Calculations on Ga4Al4TeSe3S4 (space group P3m1) with PET-OMat-S+D3(BJ) (machine-learned potential) yield an incompressibility of 30 GPa.

Calculations on orthorhombic tungsten phosphide(010) (8.1 Å film) with HSE06 yield an electronic DOS in a window of about ±0.2 eV centered on the Fermi energy of 0.443 states/eV per atom.

Calculations on In substituting for Ca (site 1 of 2) in NaCa2AgBr6 (space group R3) (1 in 6) with HSE06 yield a calculated widest band gap in the vicinity of the Fermi level of 2.009 eV, a calculated HOMO-LUMO gap of 0.935 eV, a M_tot per cell of 1 μB and a highest spin moment of any atom of 0.413 μB.

Calculations on a two-dimensional structure of Hf2SnS6 (space group P-31m) (1 layer) with r²SCAN+D3(BJ) yield a formation enthalpy of -1.33 eV per atom.

Calculations on Sr4Al3In (space group Pm) with r²SCAN+D4 yield a cell volume per atom of 37.8 Å3/atom.

With HISS, we obtain for Hf3Zn2(101) (space group P4/mmm) (9.5 Å film) an electronic DOS in a window of about ±0.2 eV centered on the Fermi energy of 0.595 states/eV per atom.

Calculations on Y4CS2 (space group Cmmm) with LDA yield an electronic DOS in a window of about ±0.4 eV centered on the Fermi energy of 0.557 states/eV per atom.

With r2SCAN, we obtain for Ba2MgAg2 (space group P4/mbm) a cell parameter a of 8.559 Å and a cell parameter along the c axis of 4.607 Å.

With MACE-MPA-0 (machine-learned potential), we obtain for Mn6InGa3Al2 (space group Cm) (remark: doubtful: it relaxed to a cell whose proportions differ from the given one's by over 8%) a cell volume per atom of 14.2 Å3/atom.

With r²SCAN+D3(BJ), we obtain for a sheet of WMoSSe3 (space group P21/m) (1 layer) a formation enthalpy of -0.68 eV per atom.

Calculations on the point defect Mn_Cu in fcc copper (6.25% Mn) with PBEsol+DMFT yield a maximum long-time d-shell magnetic moment in the paramagnetic phase of 3.540 μB and a largest equal-time local magnetic moment of any d shell of 3.666 μB.

Calculations on the (001) surface of UB12 (space group Fm-3m) (3.7 Å film) with HSE06 yield a calculated bandgap of 0.00 eV. In the lab, bulk UB12 (Fm-3m) shows a band gap of 0 eV (a metal, no gap).

Calculations on Y4SeS3Te2 (space group C2) with r2SCAN yield an incompressibility of 49 GPa.

Calculations on the point defect Mn_Cu in Ba2ThCu2S5 (space group C2/m) (1 in 6) with r2SCAN yield a cell parameter a of 13.77 Å, a b of 4.106 Å, a cell parameter along the c axis of 9.466 Å, a ⟨d⟩ from the doped site to its 4 NNs of 2.402 Å and a lattice volume change on a per-atom basis of 0.279 %.

Calculations on LaNiO6I(11-20) (space group P312) (10.4 Å film) with HSE06 yield a calculated bandgap of 1.88 eV.

Calculations on Ga substituting for Au in Pt6AuSn (space group P4/mmm) (1 in 4) with MS1 yield an electronic DOS in a window of about ±0.4 eV centered on the Fermi energy of 0.817 states/eV per atom.

Calculations on Hf2IrAl8 (space group P4/mmm) with r2SCAN yield a cell parameter a of 4.146 Å and a cell parameter along the c axis of 10.74 Å.

Calculations on a neutral Al vacancy in Sr3NiAl3Ge2 (space group P31m) (27-atom cell, from the pure elements) with rev-vdW-DF2 yield a formation energy E_f of 1.23 eV.

With PBEsol, we obtain for the neutral point defect V_Na (site 1 of 2) in Na2ScSbTe4 (space group P2/m) (32-atom cell, from the pure elements) a formation energy E_f of 1.94 eV.

With r²SCAN+D3(BJ), we obtain for Hf2ZrS3Se3 (space group P31m) a calculated Eg^dir of 1.769 eV.

Calculations on wurtzite cadmium telluride with HSE06 yield a calculated widest band gap in the vicinity of the Fermi level of 1.620 eV and a calculated HOMO-LUMO gap of 1.620 eV. Measurements on CdTe (P63mc) find a band gap of 1.47 eV (film, UV-Vis absorption).

With PBEsol, we obtain for the neutral point defect V_Ti in Ba3HfTi2O9 (space group P-3m1) (30-atom cell) a M_tot per cell of 4 μB and a highest spin moment of any atom of 0.554 μB.

Calculations on Ba2RhAgN (space group P4/mmm) with LDA yield a cell volume per atom of 23.5 Å3/atom.

Calculations on Heusler TiFe2Sn (space group Fm-3m) with r2SCAN yield a median optical transition energy of 2.215 eV.